First-principles data

| compound | symmetry | system | experiment | functional | remark | result |
|---|---|---|---|---|---|---|
| LuYAl2O6 | Imm2 | - | - | r2SCAN+D3(BJ) | doubtful | m$_{h}$* (harmonic average over directions) 1.072 m_0 |
| PbSnSeTe | P4/mmm | - | - | PET-OMat-S (machine-learned potential) | - | cell volume per atom 31.8 Å^3/atom |
| PbF$_{4}$ (lead(IV) fluoride) | I4/mmm, tetragonal | at 4 GPa | PbF4 (I4/mmm) at ambient pressure: volume 14.48 Å³/atom (diffraction) | MACE-MPA-0+D3(BJ) (machine-learned potential) | - | cell volume per atom 13.7 Å^3/atom |
| NiAs-type titanium(II) selenide | - | - | - | PBEsol | - | DOS within ~0.2 eV of E$_{F}$ 0.622 states/eV per atom; ⟨v$_{F}$⟩ 2.404 10⁵ m/s |
| CsKMnF4 | I4mm | - | - | PBEsol+U | - | computed E$_{gap}$ 2.99 eV |
| TaWC$_{2}$ | R$\bar{3}$m, rhombohedral | +3.6% axial strain along [0001] at fixed cross-section | - | PBE | - | computed E$_{gap}$ 0.00 eV |
| ordered Ba$_{0.8}$Ca$_{0.2}$ZrO$_{3}$ | Cmmm, orthorhombic | - | - | rigid-ion Morse (force field) | - | cell volume per atom 14.6 Å^3/atom |
| LaMn$_{3}$Si$_{2}$ | P6/mmm, hexagonal | FM spin arrangement | - | PBE | - | DOS within ~0.4 eV of E$_{F}$ 0.876 states/eV per atom; spin polarization near the Fermi level -33.48 %; maximum atom-resolved spin moment 1.896 Bohr magnetons |
| ordered CdS$_{0.75}$Se$_{0.25}$ | P$\bar{4}$3m, cubic | uniaxial strain ε = -2% along [110] | - | PET-OMAD-S (machine-learned potential) | - | strain energy per atom 1.467 meV per atom; axial stress under uniaxial loading (tensile positive) -0.926 GPa |
| Zr4C3Si | P63/mmc | - | - | r²SCAN | - | volumetric mass density 6.065 g cm⁻³; mean nearest-neighbour (NN) spacing 2.370 Å; lattice parameter a 3.348 Å; unit-cell edge length c 24.20 Å; first-shell ⟨d⟩ at the Zr site 2.343 Å |
| Pd2HgNiO4 | C2/m | - | - | MACE-MPA-0 (machine-learned potential) | - | modulus of rigidity (Hill average) 25.35 GPa; polycrystalline Young's modulus (Hill) 68.87 GPa |
| ordered Ba$_{0.5}$Sr$_{0.5}$Hf$_{0.5}$Ti$_{0.5}$O$_{3}$ | Cm, monoclinic | uniaxial strain ε = -1% along [001] | - | r²SCAN | - | cell volume per atom 13.2 Å^3/atom |
| CdSeMoO$_{6}$ | - | 2D sheet, in-plane ε$_{xx}$ = ε$_{yy}$ = -3% | - | r²SCAN | - | mean nearest-neighbour (NN) spacing 1.803 Å; separation of the outermost nuclei along the surface normal 8.069 Å; d$_{min}$(Cd–first shell) 2.192 Å; largest Cd–ligand distance in the first coordination shell 2.192 Å |
| ordered In$_{1.5}$Ga$_{0.5}$S$_{3}$ | R3, rhombohedral | (0001) biaxial strain, ε = +1.5% | - | r²SCAN | - | m$_{h}$* (harmonic average over directions) 0.731 m_0; strain energy per atom 5.214 meV per atom; mean in-plane stress (negative in compression) 2.527 GPa |
| ordered W$_{0.5}$Mo$_{0.5}$SSe | P$\bar{6}$m2, hexagonal | (0001) biaxial strain, ε = +1.5% | W0.5Mo0.5SSe (alloy, P63/mmc): optical gap 1.74 eV (nanostructure, UV-Vis absorbance) | HSE06 | - | computed E$_{gap}$ 0.54 eV |
| ZrSiC$_{2}$ | P6$_{3}$mc, hexagonal | - | - | PET-OMat-S (machine-learned potential) | - | modulus of rigidity (Hill average) 52.95 GPa; polycrystalline Young's modulus (Hill) 142.4 GPa; elastic constant C$_{11}$ 249.1 GPa; elastic constant C$_{12}$ 97.73 GPa; elastic constant C$_{13}$ 90.39 GPa; elastic constant C$_{33}$ 325.9 GPa |
| spinel CdAl2O4 | Fd-3m | - | - | LAK | doubtful | m$_{h}$* (harmonic average over directions) 0.812 m_0 |
| CuPt-ordered In$_{0.5}$Al$_{0.5}$P | R3m, rhombohedral | - | In0.5Al0.5P (alloy, F-43m): smallest direct gap 2.61 eV (film, 6e+17 carriers per cm³, p-type cladding layer in laser structure, photoreflectance) | GW (G0W0 from PBE) | - | computed direct gap E$_{g}$,dir 2.375 eV |
| CaCdPt$_{5}$Zn$_{5}$ | P3m1, trigonal | - | - | MACE-MPA-0 (machine-learned potential) | - | heat of formation -0.44 eV/atom |
| Ba$_{2}$NbPbO$_{6}$ | Amm2, orthorhombic | - | - | r²SCAN | - | cell volume per atom 16.3 Å^3/atom |
| zinc-blende beryllium monosulfide | F$\bar{4}$3m, cubic | uniaxial strain ε = -2% along [001] | - | r²SCAN | without LO-TO splitting | highest Γ-point phonon frequency 572 1/cm |
| Ga$_{7}$NSb$_{6}$ | R3m, rhombohedral | - | - | r²SCAN | - | cell volume per atom 26.4 Å^3/atom |
| ZnGeAs$_{2}$ (zinc germanium diarsenide) | P$\bar{4}$m2, tetragonal | - | ZnGeAs2 (I-42d): volume 22.40 Å³/atom (diffraction) | SevenNet-l3i5 (machine-learned potential) | - | cell volume per atom 23.6 Å^3/atom |
| hexagonal BaZrSe3 | P63/mmc | - | - | revPBE | - | computed E$_{gap}$ 0.00 eV |